Simulation summary

orthorhombic Rh4La3P4 (Immm), (107) facet; r²SCAN; workfunction 3.45 eV
orthorhombic AlTm2S (Cmcm); r²SCAN (remark: without scattering by electrons; metallic, and in good metals electrons carry most of the heat; the lattice part leaves out scattering by electrons, so may be too high); κph,a (300 K, r2SCAN BTE) 8.67 W m⁻¹ K⁻¹; lattice thermal cond. κ_latt ∥ b (T = 300 K, r2SCAN, Boltzmann eq.) 5.71 W m⁻¹ K⁻¹; phonon thermal conductivity along the c axis at 300 K from r2SCAN Boltzmann transport calculations 10.08 W m⁻¹ K⁻¹; direction-averaged phonon thermal conductivity of the isotopically pure crystal at 300 K from the Boltzmann transport equation with r2SCAN 8.16 W m⁻¹ K⁻¹; lattice contribution to the thermal conductivity at 300 K, maximized over direction (Boltzmann equation, r2SCAN functional) 10.08 W m⁻¹ K⁻¹
trigonal K3LuP2O8 (P-3); r2SCAN0, of the electrons alone, at long wavelengths; linear birefringence 0.026; index of refraction 1.573
monoclinic MgCa2Cl6 (C2/m); r2SCAN+U+rVV10; mass density 2.28 g/cm^3; decomposition energy ΔEd (compound minus competing phases) 39 meV per atom
Hf3N4 (Pnma); r²SCAN; atomic volume 11.5 Å^3/atom [expt.: Hf3N4 (I-43d): volume = 10.75 Å³/atom (diffraction)]
tetragonal MoIn2O6 (P42/mnm), temperature: 300, mass of: In, mass: 69.7; Boltzmann equation in r2SCAN, with In's mass set to 69.7; wave-like tunneling fraction of the lattice thermal conductivity at 300 K from the Boltzmann transport equation in r2SCAN with the mass of one element altered 8.64 %; four-phonon scattering fraction for heat-carrying modes at 300 K from the Boltzmann transport equation with r2SCAN and an altered atomic mass for one element 7.6 %; Λ50 at 300 K (phonon BTE, r2SCAN, mass of one element changed) 23.4 nm; r2SCAN phonon thermal conductivity in the a direction at 300 K from Boltzmann transport theory with one element's mass artificially altered 8.63 W m⁻¹ K⁻¹; κL along b at 300 K (r2SCAN, phonon BTE, modified mass for one element) 8.63 W m⁻¹ K⁻¹; κL along c at 300 K (r2SCAN BTE, mass of one atomic species changed) 7.91 W m⁻¹ K⁻¹
Rb2Li2GeO4 (P-1); r2SCAN, at 300 K with vibrations; equilibrium volume at 300 K (r2SCAN + phonons) 15.38 Å^3/atom
monoclinic V3ZrO9 (C2/c); r²SCAN; G 25 GPa; tensile modulus 62 GPa
Sr3AgZn (P21/m), (10-1) surface; PBEsol; γ_surf 0.51 J/m2
cubic WNiBa2O6 (Fm-3m), temperature: 300; r2SCAN+U (remark: without scattering by spins); largest eigenvalue of κ_lat (r2SCAN+U, phonon BTE, T = 300 K) 6.19 W m⁻¹ K⁻¹; orientation-averaged κph at 300 K with all elements monoisotopic (Boltzmann transport, r2SCAN with a Hubbard U correction) 6.26 W m⁻¹ K⁻¹; κL along a at 300 K (BTE, r2SCAN+U) 6.19 W m⁻¹ K⁻¹; b-axis κL at 300 K from the phonon BTE with r2SCAN+U 6.19 W m⁻¹ K⁻¹; lattice thermal conductivity along the c axis at 300 K (BTE, r2SCAN+U) 6.19 W m⁻¹ K⁻¹
Cs2HgI4 (P21/m); r2SCAN+rVV10; lowest zone-center optical phonon frequency 14 cm⁻¹; maximum zone-center phonon frequency with LO-TO splitting 143 cm⁻¹
trigonal Mg2CaAs2 (P-3m1); an optimally tuned hybrid (PBE-based); optimally tuned αSR 31.1 %; spread of the WF selected for tuning 3.23 Å²
LiV2F7 (C2/c); r²SCAN (remark: the magnetic order is undecided); net spin moment 0.40 μB/atom
orthorhombic In2Zn3Sr3 (Cmcm); r²SCAN; mass density 5.14 g/cm^3; decomposition energy ΔEd (compound minus competing phases) 36 meV per atom; cohesive energy (E_coh) 2.19 eV/atom; electronic density of states at the Fermi level N(EF) 0.53 per eV per atom
trigonal Al2Co3Si (P-3m1), (11-20) facet; r²SCAN; workfunction 4.81 eV
orthorhombic Al4Ho3 (Immm); r²SCAN; atomic volume 22.4 Å^3/atom
rhombohedral ordered MgTe0.5Se0.5 (R3m); HSE06; formation energy -1.20 eV/atom
chalcopyrite CuGaTe2 (I-42d); Boltzmann equation in the hybrid HSE06; fractional contribution of the wave-like channel to κph at T = 300 K (BTE, HSE06 force constants) 1.00 %; max-to-min anisotropy ratio of the phonon thermal conductivity at 300 K from HSE06 BTE calculations 1.05; lattice contribution to the thermal conductivity at 300 K, minimized over direction (Boltzmann equation, HSE06 hybrid functional) 9.78 W m⁻¹ K⁻¹; mean relative phonon linewidth at 300 K (BTE, HSE06) 1.10 %; average lattice thermal conductivity at 300 K (HSE06) 9.9 W m⁻¹ K⁻¹ [expt.: thermal conductivity = 8 W/(m K) (polycrystal, 295 K, laser flash with Dulong-Petit heat capacity)]
wurtzite ZnS, gap: G0W0, wavelength: 589, thickness: 500; r²SCAN; calculated Kane energy EP of the lowest direct interband transition 7.08 eV
tetragonal ZnBeSi2As4 (I-4); HSE06; formation energy -0.27 eV/atom
orthorhombic GaCl2 (Pnna); a calculation of effective masses (r2SCAN on HSE06's structure, without spin-orbit coupling); splitting between the spin-up and spin-down conduction band minima 0.00 eV; energy separation to the next conduction band at the CBM 0.15 eV; minimum VB1–VB2 splitting over states near the VBM 0.00 eV; mh* along the lightest direction 9.42 m_e; mh* along the heaviest direction 16.98 m_e; absolute VBM offset between spin channels 0.00 eV
Sr3Al3N5 (P-1); HSE06; calculated smallest direct gap 3.55 eV; bandgap calculated with spin–orbit coupling (SOC) 3.35 eV
rhombohedral Al4ZnAs4Se (R3m); r²SCAN; mass density 4.01 g/cm^3; decomposition energy ΔEd (compound minus competing phases) 4 meV per atom; cohesive energy (E_coh) 3.65 eV/atom
rhombohedral SnLa2Se (R-3m); r²SCAN; formation energy -1.57 eV/atom